Computed values

crystal & symmetry & case & theory & K$_{0}$ [GPa] & measured \\
\hline
CoBa$_{2}$Ge$_{2}$O$_{7}$ & C2/c, No. 15 & - & r2SCAN+U & 73 & - \\
mullite-type Ga$_{4}$Bi$_{2}$O$_{9}$ & - & - & r2SCAN+rVV10 & 108 & bulk modulus 102 GPa (synchrotron powder XRD in diamond anvil cell) \\
Ta$_{2}$Ti$_{3}$C$_{4}$ & P$\bar{3}$m1, No. 164 & - & r²SCAN & 260 & - \\
Ag & - & - & r²SCAN & 103 & bulk modulus 104 GPa (fcc, 293 K, adiabatic) \\
MoVO$_{5}$ & P4/n, No. 85 & - & r2SCAN+U+rVV10 & 38 & - \\
kesterite ZnCu$_{2}$GeS$_{4}$ & I$\bar{4}$, No. 82 & - & r2SCAN+rVV10 & 87 & - \\
ilmenite-type ZnSiO$_{3}$ & R$\bar{3}$, No. 148 & - & r²SCAN & 215 & bulk modulus 216 GPa (ilmenite, static compression XRD) \\
Ga$_{2}$CoFe$_{5}$ & Pbam, No. 55 & - & GGA-PBEsol & 200 & - \\
Li2MgH4 & Cmmm & - & r²SCAN & 29 & - \\
Nb$_{3}$Te$_{4}$ & P6$_{3}$/m, No. 176 & - & r²SCAN & 62 & bulk modulus 70 GPa (synchrotron powder X-ray diffraction in a diamond anvil cell) \\
SnLa$_{2}$O$_{2}$ & I4/mmm, No. 139 & - & r²SCAN & 57 & - \\
Ti2SnO6 & P-31m & no spin & r²SCAN & 209 & - \\
parawollastonite (CaSiO$_{3}$) & - & - & r²SCAN & 103 & CaSiO3 (perovskite, Pm-3m): bulk modulus 236 GPa (X-ray diffraction compression) \\
Co$_{3}$FeZr$_{2}$ & R$\bar{3}$m, No. 166 & - & r²SCAN & 157 & - \\
InSc$_{3}$S$_{6}$ & R3, No. 146 & - & r2SCAN+rVV10 & 89 & - \\
double perovskite CoCa$_{2}$TeO$_{6}$ & - & - & r2SCAN+U & 147 & - \\